* CuCd2Ti6 (Fmmm, orthorhombic): WC density of states within about 0.2 eV of the Fermi level 0.841 states/eV per atom
* La2PdCuGe2 (P-6m2), +1.6% uniaxial strain along [1-100]: PBEsol lowest optical phonon at the zone centre (negative if imaginary) 14.72 cm⁻¹
* SnMnBr6 (R-3, rhombohedral): HSE06 volume 29.5 Å³/atom
* SnGeSi (P-3m1, trigonal), +1.5% biaxial strain in the (0001) plane: PBEsol density of states within about 0.2 eV of the Fermi level 0.050 states/eV per atom, energy relative to the unstrained cell 4.633 meV/atom, mean in-plane stress, positive in tension 2.017 GPa
* RuTa2 (P4/mmm, tetragonal): SevenNet-l3i5 (machine-learned potential) volume 16.8 Å³/atom
* CuNiTe (F-43m, cubic), -2% biaxial strain in the (001) plane: rMS-RPBEl volume 16.2 Å³/atom
* Ba2MgInAu4Zn4 (C2/m): MACE-MPA-0 (machine-learned potential) volume 23.3 Å³/atom
* Cd2BeSSe2 (P3m1, trigonal): r2SCAN lowest optical phonon at the zone centre (negative if imaginary) -238.2 cm⁻¹
* AlAg3 (Cmmm, orthorhombic), on the lattice of Zn3Al: HSE06 (remark: doubtful: it relaxed to a cell whose proportions differ from the given one's by over 8%) theoretical band gap 0.00 eV
* CoNi3 (I4/mmm): PBEsol (remark: without LO-TO splitting) highest zone-center phonon frequency 289 cm-1
* HgK2SiSSe3 (Cm, monoclinic): HSE06 theoretical band gap 1.51 eV
* CuAuBa2 (R3m, rhombohedral), -1.2% uniaxial strain along [1-100]: PBEsol volume 35.9 Å³/atom
* rhombohedral β-CuCNS, +2% uniaxial strain along [11-20]: optPBE-vdW theoretical smallest direct gap 2.468 eV; vs lab value: CuCNS (rhombohedral beta-CuCNS, R3m): smallest direct gap 3.84 eV (film, UV-vis absorption)
* Y3Ru2Pt (P4/mmm), on the lattice of Y3Ru2Ni: r2SCAN (remark: doubtful) Drude plasma energy (in the basal plane) 4.384 eV
* GaAg2BaGe (I4mm, tetragonal): PBEsol volume 22.3 Å³/atom
* Zn4Be4S5Se3 (P3m1, trigonal): PBEsol (remark: without LO-TO splitting) highest zone-center phonon frequency 618 cm-1
* ScSn2 (Cmcm): PET-OMAD-S (machine-learned potential) (remark: without LO-TO splitting) highest zone-center phonon frequency 214 cm-1
* BaSr4S5 (I4/mmm, tetragonal): mBEEF theoretical smallest direct gap 3.193 eV
* InAu4La (F-43m, cubic): HSE06 volume 21.2 Å³/atom
* VCo3Al2 (P4/mmm), +2.4% uniaxial strain along [001]: PBEsol net magnetic moment 0.33 μB/atom
* TiHf3C2Ge2 (P3m1, trigonal): PET-OMat-S (machine-learned potential) bulk modulus 149 GPa
* Pd3Zn2Sr (P6/mmm, hexagonal): AM05 formation energy -0.61 eV/atom
* NbAuAl2 (P4/mmm), on the lattice of NbRhAl2: rev-vdW-DF2 density of states within about 0.2 eV of the Fermi level 0.368 states/eV per atom, mean Fermi velocity 5.717 10⁵ m/s
* PoSe2 (C2/m, monoclinic): SG4 (remark: doubtful) hole mass (harmonic mean over directions) 0.223 m_e